DFT results

| Crystal | Symmetry | Case | experiment | Functional | Remark | Result |
|---|---|---|---|---|---|---|
| Hf<sub>2</sub>TiS<sub>6</sub> | C2/m, monoclinic | freestanding sheet, 2 ML | - | PBE+D3(BJ) | - | energy of cleavage 0.44 J m-2 |
| CdTeMoO<sub>6</sub> | P-42<sub>1</sub>m, tetragonal | freestanding sheet, 2 ML | - | DFT-r2SCAN | - | E<sub>vac</sub> − E<sub>VBM</sub> 8.39 eV |
| (010) ZrO<sub>2</sub> surface | Pnma, orthorhombic | thickness t = 6.8 Å | - | DFT-PBEsol | - | mean NN distance 2.019 Å; slab thickness between the outermost nuclei 5.275 Å; smallest interatomic separation 1.968 Å |
| Na<sub>2</sub>Li<sub>2</sub>TaNb<sub>3</sub>O<sub>12</sub> | R3, rhombohedral | - | - | DFT (LDA) | - | compression modulus 121 GPa |
| Co<sub>2</sub>Ni<sub>2</sub>HfZrSi<sub>4</sub> | C222, orthorhombic | - | - | MACE-MPA-0 (machine-learned potential) | - | formation energy from the elements -0.78 eV/atom |
| (100) Ti<sub>2</sub>Mo<sub>5</sub> surface | C2/m, monoclinic | thickness t = 9.8 Å | - | DFT-PBE | doubtful: it includes the strain energy of another functional's geometry | surface energy γ 2.54 J m-2 |
| Si<sub>3</sub>CO<sub>8</sub> | C2, monoclinic | In substitutional on Si (site 2 of 2), 1 out of 12 | - | DFT-r2SCAN | - | net spin magnetisation per cell 1 μ_B; maximum spin magnetic moment on a single atom 0.191 μ_B |
| (11-20) InAlPSb surface | R3m, rhombohedral | thickness t = 10.7 Å | - | DFT-PBEsol | - | surface energy γ 0.63 J m-2 |
| ZrMoN<sub>2</sub> | P-6m2, hexagonal | - | - | PET-MAD-S 1.6 (machine-learned potential) | without LO-TO splitting | highest Γ-point phonon frequency 599 1/cm |
| (010) RhCo<sub>4</sub> surface | Immm, orthorhombic | thickness t = 7.0 Å | - | MACE-MPA-0 (machine-learned potential) | - | surface energy γ 2.41 J m-2 |
| (100) TaW surface | Cmmm, orthorhombic | thickness t = 11.1 Å | - | DFT (LDA) | - | average DOS within approximately ±0.2 eV of the Fermi level 1.074 states/eV per atom |
| Na<sub>2</sub>MnCoAs<sub>2</sub> | P-4m2, tetragonal | neutral Mn-site vacancy, simulation box of 24 atoms | - | DFT (LDA) | doubtful | average DOS within approximately ±0.4 eV of the Fermi level 0.498 states/eV per atom; spin polarization near the Fermi level 16.22 %; net spin magnetisation per cell 2.241 μ_B; maximum spin magnetic moment on a single atom 2.913 μ_B |
| NbW<sub>3</sub>S<sub>8</sub> | Pmm2, orthorhombic | neutral Li interstitial, 24 atoms per supercell, pure elements as reference | - | PBE+D3(BJ) | - | defect formation energy -1.97 eV |
| Li2TaNbO6 | R-3 | - | - | DFT-PBE | - | m<sub>h</sub>* (harmonic average over directions) 1.843 m_e; frequency of the highest optical mode at Γ in the computed cell 867.3 1/cm |
| SiGe7 | Amm2 | Al substituting for Ge (site 4 of 5), 1 in 28 | - | rSCAN | doubtful: it includes the strain energy of another functional's geometry | substitutional energy 0.16 eV |
| Y<sub>4</sub>AsPSe<sub>3</sub> | P-6m2, hexagonal | - | - | PET-MAD-S 1.6 (machine-learned potential) | - | atomic volume 27.7 Å^3/atom |
| GeSc<sub>2</sub>Te<sub>4</sub> | I-4m2, tetragonal | Al substitutional on Ge, 1 out of 5 | - | DFT-PBEsol | - | substitutional energy -0.10 eV |
| (010) Fe<sub>3</sub>Co<sub>2</sub>Ni surface | Cmmm, orthorhombic | thickness t = 17.5 Å | - | DFT-PBE | - | mean NN distance 2.440 Å; slab thickness between the outermost nuclei 15.74 Å; smallest interatomic separation 2.361 Å |
| Si | P-1, triclinic | substitutional Sn impurity (site 2 of 4), 1 out of 32 | - | DFT-PBE | - | substitutional energy 0.33 eV |
| RuB2 | Pmmn | - | - | DFT-PBEsol | - | average DOS within approximately ±0.4 eV of the Fermi level 0.238 states/eV per atom |
| (11-20) AlBN<sub>2</sub> surface | P3m1, trigonal | thickness t = 8.6 Å | - | vdW-DF | - | E<sub>vac</sub> − E<sub>VBM</sub> 5.23 eV |
| PdNiAuAg | Cm, monoclinic | - | - | EAM (force field) | - | compression modulus 156 GPa |
| 2H-TaS<sub>2</sub> | P6<sub>3</sub>/mmc, hexagonal | freestanding sheet, layer count 1 | TaS2 (P63/mmc): work function = 5.6 eV | DFT-r2SCAN | - | electron work function 6.04 eV |
| Mn<sub>2</sub>P<sub>2</sub>As<sub>3</sub>Cl<sub>3</sub> | P31m, trigonal | freestanding sheet, 2 ML | - | DFT-PBE | - | calculated E<sub>g</sub> 0.00 eV |
| GeSb2Se4 | R3m | - | - | LAK | doubtful: it includes the strain energy of another functional's geometry | formation energy from the elements -0.11 eV/atom |
| MnSe | P6<sub>3</sub>/mmc, hexagonal | - | - | WC | not the ground state | net magnetization 1.97 μB/atom |
| (110) Co<sub>2</sub>AgCu surface | P4mm, tetragonal | thickness t = 3.8 Å | - | MACE-MPA-0 (machine-learned potential) | - | surface energy γ 1.57 J m-2 |
| Ga<sub>2</sub>AlP<sub>2</sub>As | P3m1, trigonal | neutral As-site vacancy, 24 atoms per supercell, pure elements as reference | - | DFT-r2SCAN | doubtful | defect formation energy 4.16 eV |
| rhombohedral MoS<sub>2</sub> | - | freestanding sheet, 4 ML | - | PBE+D2 | - | calculated smallest direct gap 1.546 eV |
| (010) PbSi<sub>2</sub>Ge<sub>3</sub> surface | Imm2, orthorhombic | thickness t = 12.2 Å | - | DFT-PBE | - | average DOS within approximately ±0.2 eV of the Fermi level 0.204 states/eV per atom |
| Mg6Zn2Te7Se | Imm2 | - | - | DFT-PBEsol | - | formation energy from the elements -0.68 eV/atom |
| SnGeS2Se2 | Pm | - | - | PBE+D3(BJ) | doubtful: the gap is so narrow that the bands may be inverted | m<sub>h</sub>* (harmonic average over directions) 0.584 m_e |